Calculated properties

At the PET-OMat-S (machine-learned potential) level, MnFeRhGe (space group F-43m) shows a V/N of 13 Å³ per atom. According to GGA-PBEsol, ordered Hg<sub>0.5</sub>Zn<sub>0.5</sub>Se<sub>0.75</sub>Te<sub>0.25</sub> (space group C2) has a V/N of 27 Å³ per atom. According to SevenNet-l3i5 (machine-learned potential), Pd<sub>2</sub>NiIn<sub>4</sub> (space group R-3m) has a V/N of 21 Å³ per atom. At the WC level, TaZnAl<sub>2</sub> (space group P4/mmm) shows a V/N of 15 Å³ per atom. According to EAM (force field), CuAl (space group Pm-3m) has a V/N of 14 Å³ per atom. Experimentally, CuAl (C2/m) has a volume of 14.03 Å³/atom (diffraction). According to PET-OMat-S+D3(BJ) (machine-learned potential), LiAg<sub>2</sub>TaSe<sub>4</sub> (space group I-4) (-1.5% uniaxial deformation along [100]) has a V/N of 25 Å³ per atom. At the EAM (force field) level, Ag9Cu (space group C2/m) (at 4 GPa) shows a V/N of 16 Å³ per atom. According to HSE, W<sub>3</sub>Au (space group Pm-3n) has a V/N of 16 Å³ per atom. At the HSE level, ordered Ba<sub>2.5</sub>Sr<sub>0.5</sub>LaIn<sub>4</sub> (space group I4/mmm) shows a V/N of 36 Å³ per atom. At the PET-OMat-S (machine-learned potential) level, Zn<sub>2</sub>Sb<sub>2</sub>O<sub>7</sub> (space group C2/m) shows a V/N of 15 Å³ per atom. At the rVV10 level, C<sub>7</sub>H<sub>6</sub>N<sub>4</sub>S (space group P-1) shows a V/N of 11 Å³ per atom. Experiment gives it a volume of 11.13 Å³/atom (100 K, diffraction). At the mBEEF level, AuGe<sub>4</sub> (space group Ccce) shows a V/N of 18 Å³ per atom. At the r²SCAN level, cubic BaZrO3 (space group Pm-3m) (-1% biaxial strain in the (110) plane) shows a V/N of 15 Å³ per atom. Experimentally, unstrained BaZrO3 (Pm-3m) has a volume of 14.73 Å³/atom (diffraction). According to vdW-DF-cx, GeS (space group Imma) (external pressure of 6 GPa) has a V/N of 23 Å³ per atom. Experimentally, GeS (Pnma) at ambient pressure has a volume of 20.48 Å³/atom (diffraction). At the GGA-PBEsol level, YNiIn (space group P-62m) (+3% equibiaxial strain in (10-10)) shows a V/N of 20 Å³ per atom. At the r²SCAN+D3(BJ) level, SbP3Se6 (space group P21/m) shows a V/N of 24 Å³ per atom. According to SevenNet-l3i5 (machine-learned potential), TaPt<sub>5</sub> (space group P4/mmm) has a V/N of 16 Å³ per atom. At the r²SCAN+SOC level, In<sub>5</sub>AlP<sub>4</sub>Sb<sub>2</sub> (space group P3m1) shows a V/N of 28 Å³ per atom. At the HISS level, MgMn2Pt9 (space group P4/mmm) (remark: doubtful) shows a V/N of 15 Å³ per atom. According to SCAN, NiAgCu<sub>2</sub> (space group P2/m) (-1% equibiaxial strain in (100)) has a V/N of 12 Å³ per atom. At the GGA-PBEsol level, TlBi<sub>2</sub> (space group P6/mmm) shows a V/N of 31 Å³ per atom. At the r²SCAN+D3(BJ) level, ordered In<sub>0.125</sub>Ga<sub>0.875</sub>Se<sub>0.875</sub>S<sub>0.125</sub> (space group P3m1) (external pressure of 3 GPa) shows a V/N of 23 Å³ per atom. According to HSE06+D3, C<sub>4</sub>H<sub>6</sub>N<sub>2</sub>Te<sub>4</sub> (space group P-1) (external pressure of 1 GPa) has a V/N of 15 Å³ per atom. At the r²SCAN+rVV10 level, NbMn<sub>2</sub>S<sub>6</sub> (space group C2/m) shows a V/N of 19 Å³ per atom. According to MACE-MPA-0 (machine-learned potential), wurtz-stannite AgCd<sub>2</sub>GaS<sub>4</sub> (-1.5% equibiaxial strain in (001)) has a V/N of 24 Å³ per atom. In the lab, unstrained AgCd2GaS4 (Pmn21) shows a volume of 23.30 Å³/atom (293 K, diffraction). At the PET-OMat-S (machine-learned potential) level, Co4Ga3Ge (space group P4/mmm) (at 10 GPa) shows a V/N of 11 Å³ per atom. At the r²SCAN level, NaAlW2O8 (space group P-3m1) shows a V/N of 14 Å³ per atom. According to DFT-LDA, ZrW<sub>2</sub>Se<sub>8</sub> (space group P-3m1) has a V/N of 27 Å³ per atom. At the r²SCAN level, Co4Si (space group I4/m) (no spin) shows a V/N of 10 Å³ per atom. According to GGA-PBEsol, Pt<sub>5</sub>Ga<sub>3</sub> (space group Pbam) (-1% uniaxial deformation along [001]) has a V/N of 15 Å³ per atom. In the lab, unstrained Pt5Ga3 (Cmmm) shows a volume of 14.74 Å³/atom (diffraction). At the GGA-PBEsol level, U<sub>2</sub>Zr (space group P6/mmm) shows a V/N of 20 Å³ per atom. At the GGA-PBEsol level, Ag<sub>2</sub>ZnSiO<sub>4</sub> (space group Pc) shows a V/N of 13 Å³ per atom. Experimentally, it has a volume of 12.98 Å³/atom (diffraction).